DFT results

Crystal, Space group, System, Functional, Remark, Highest zone-center phonon [cm⁻¹], experiment
InBP₂, P-4m2, -, PET-OMat-S (machine-learned potential), without LO-TO splitting, 618, -
In₂SeS, P-3m1, -, PET-MAD-S 1.6+D3(BJ) (machine-learned potential), without LO-TO splitting, 289, -
ZrGa2-type TiAl₂, -, "+2.4% uniaxial deformation along [100], cell otherwise fixed", PET-OMat-S (machine-learned potential), without LO-TO splitting, 336, -
epsilon-CoSi, -, (001) in-plane biaxial strain of -1%, GFN1-xTB (tight binding), without LO-TO splitting, 430, "unstrained CoSi (B20 cubic, P213): highest zone-centre phonon = 423.4 cm⁻¹ (single crystal, 40 K, inelastic neutron scattering)"
Rb₂AuCuO₂, C2/m, -, SevenNet-0 (machine-learned potential), without LO-TO splitting, 589, -
1T-HfS₂, -, -, LDA, without LO-TO splitting, 340, "highest zone-centre phonon = 336 cm⁻¹ (single crystal, Raman scattering)"
CdTeMoO₆, P-42₁m, (001) in-plane biaxial strain of +2%, PET-MAD-S 1.6+D3(BJ) (machine-learned potential), without LO-TO splitting, 940, -
Ga₄Cl₇, R-3m, -, PET-OMAD-S (machine-learned potential), without LO-TO splitting, 378, -
In3PAs2, Imm2, -, PET-OMat-S (machine-learned potential), without LO-TO splitting, 292, -
AlSb, -, "(001)-plane biaxial strain: -3.6%, cell clamped out of plane", r2SCAN, without LO-TO splitting, 346, unstrained AlSb (F-43m): highest zone-centre phonon = 319 cm⁻¹ (infrared reststrahlen reflectivity)
Ti₂GeO, Cmmm, -, MACE-MPA-0 (machine-learned potential), doubtful: it relaxed to a cell whose proportions differ from the given one's by over 8%; without LO-TO splitting, 470, -
TaWC₂, P4/mmm, (001) in-plane biaxial strain of -1.2%, PBEsol, without LO-TO splitting, 633, -
ZnSiN₂, P3m1, -, PET-OMat-S (machine-learned potential), without LO-TO splitting, 977, -
GeSi₂, P3m1, "(11-20)-plane biaxial strain: -2.4%, cell clamped out of plane", Tersoff (force field), without LO-TO splitting, 552, -
BaTiO₃, Pm-3m, -, LDA, without LO-TO splitting, 481, "BaTiO3 (P4mm): highest zone-centre phonon = 515 cm⁻¹ (single crystal, Raman)"
HfTa₂Nb₂N₅, I4mm, -, MACE-MPA-0 (machine-learned potential), without LO-TO splitting, 576, -
L12 ScAl₃, -, (001) in-plane biaxial strain of +1.5%, PBE, without LO-TO splitting, 323, -
Ni₂OS, R-3m, -, PET-OMat-S (machine-learned potential), without LO-TO splitting, 398, -
MgPb2TeO6, Fm-3m, -, PET-OMAD-S (machine-learned potential), without LO-TO splitting, 749, "highest zone-centre phonon = 761 cm⁻¹ (powder, Raman)"
MgSnN₂, R3m, -, BLYP, without LO-TO splitting, 601, -
GaAlAsSb, Pmm2, "(001)-plane biaxial strain: -3%, cell clamped out of plane", SevenNet-0+D3(BJ) (machine-learned potential), without LO-TO splitting, 335, -
CuAu-ordered InGaSb₂, -, (001) in-plane biaxial strain of +0.5%, CHGNet 0.3.0 (machine-learned potential), without LO-TO splitting, 129, -
ZrSiC₂, P6₃mc, -, PBEsol, without LO-TO splitting, 799, -
Mo₂PtAg, Pmm2, -, EAM (force field), without LO-TO splitting, 198, -
CdI2-type HfSe₂, -, 2 GPa, PET-OMat-S+D3(BJ) (machine-learned potential), without LO-TO splitting, 227, -
PbCdF₄, P4/mmm, -, PBE, without LO-TO splitting, 352, -
ScRh₆C₂Te₂, Pm, -, PET-OMAD-S (machine-learned potential), without LO-TO splitting, 742, -
wurtzite InAs, P63mc, -1% biaxial strain in the (11-20) plane, GFN1-xTB (tight binding), without LO-TO splitting, 237, "InAs (P63mc): highest zone-centre phonon = 217.2 cm⁻¹ (nanostructure, 78 K, Raman scattering)"
Mn3HgSeSTe2, P3m1, -, MACE-MPA-0 (machine-learned potential), without LO-TO splitting, 284, -
Sr₂InSbO₆, P4/mmm, -, PBEsol, without LO-TO splitting, 739, -
WHf2SiO8, P2, -, CHGNet 0.3.0 (machine-learned potential), without LO-TO splitting, 726, -
MgZnO₂, R3m, 6 GPa, PBE, without LO-TO splitting, 561, -